[DFT-r2SCAN] Eu3Bi2 [P-3m1, no. 164]: V/N = 37.6 Å³/atom
[SOGGA11] IrNiCuAl [F-43m, no. 216]: V/N = 13.1 Å³/atom
[BEEF-vdW] anatase hafnium oxide, -1% uniaxial deformation along [001]: V/N = 14.2 Å³/atom [observed: unstrained HfO2 (P21/c): volume = 11.53 Å³/atom (diffraction)]
[DFT (LDA)] LaYIn2S6 [Pmn21, no. 31]: V/N = 21.6 Å³/atom
[DFT-HSE06] CdZn2S3 [P63mc, no. 186]: V/N = 21.8 Å³/atom
[DFT (LDA)] ScGaZnO4 [R3m, no. 160]: V/N = 10.9 Å³/atom
[r2SCAN+rVV10] Ca2ZnAuN [P4/mmm, no. 123]: V/N = 18.6 Å³/atom
[SevenNet-l3i5 (machine-learned potential)] MgHfPtZn [F-43m, no. 216], at a pressure of 15 GPa: V/N = 15.6 Å³/atom
[r2SCAN+rVV10] SnFBr [P21/m, no. 11]: V/N = 25.3 Å³/atom
[DFT (LDA)] cristobalite-type AlPO4 [I-4]: V/N = 13.6 Å³/atom [observed: AlPO4 (P3121): volume = 12.89 Å³/atom (diffraction)]
[TM] Ga4NP2As [Pmm2, no. 25]: V/N = 18.2 Å³/atom
[WC] BaMgCu2 [R3m, no. 160]: V/N = 24.2 Å³/atom
[DFT-r2SCAN] Ga3AlN3As [Pm, no. 6], -2.4% (001) biaxial strain: V/N = 13.1 Å³/atom
[MACE-MPA-0+D3(BJ) (machine-learned potential)] LaYO3 (lanthanum yttrium oxide) [P-6m2, no. 187]: V/N = 20.7 Å³/atom
[PET-OMat-S (machine-learned potential)] WCu4Al3 [P4/mmm, no. 123]: V/N = 13.3 Å³/atom
[DFT-r2SCAN] RbAuS2 [P4/mbm]: V/N = 26.8 Å³/atom
[PET-OMat-S (machine-learned potential)] LuIrF6 [R-3, no. 148]: V/N = 16.3 Å³/atom
[MACE-MPA-0 (machine-learned potential)] K2NbRuO6 [Fm-3m, no. 225]: V/N = 12.8 Å³/atom
[rVV10] TaNbO2I4 [Cm, no. 8]: V/N = 27.5 Å³/atom
[r2SCAN+rVV10] GeS2 (germanium disulfide) [P41212, no. 92]: V/N = 23.1 Å³/atom [observed: GeS2 (I-42d): volume = 22.88 Å³/atom (diffraction)]
[rVV10] W2TiMoS8 [P3m1, no. 156]: V/N = 18.8 Å³/atom
[optPBE-vdW] Hf4C3O [Cmmm, no. 65]: V/N = 12.5 Å³/atom
[DFT-PBEsol] In2S (indium(I) sulfide) [Cmcm, no. 63], -3% (001) biaxial strain: V/N = 22.6 Å³/atom
[DFT-r2SCAN] LuIr2Al3 [P6/mmm, no. 191]: V/N = 16.7 Å³/atom
[DFT-r2SCAN] Ag3Al [I4/mmm, no. 139]: V/N = 16.6 Å³/atom
[DFT-PBEsol] CdPb3S4 [R3m, no. 160], at a pressure of 0.5 GPa: V/N = 30.6 Å³/atom
[DFT-PBEsol] Zr2Ni2GeSi [P4mm]: V/N = 15.1 Å³/atom
[vdW-DF] NaCaLaF6 [P3, no. 143]: V/N = 14.1 Å³/atom
[DFT-PBEsol] CaAu2Ge2 [I4/mmm, no. 139]: V/N = 20.1 Å³/atom [observed: volume = 20.08 Å³/atom (diffraction)]
[r2SCAN-L] CaCdZn2Te4 [R3m, no. 160]: V/N = 33.6 Å³/atom
[DFT-r2SCAN] Pb4SnS4Se [R-3m, no. 166], +2% (0001) biaxial strain: V/N = 27.3 Å³/atom
[DFT-HSE06] LiMgPtAs [F-43m, no. 216]: V/N = 15.1 Å³/atom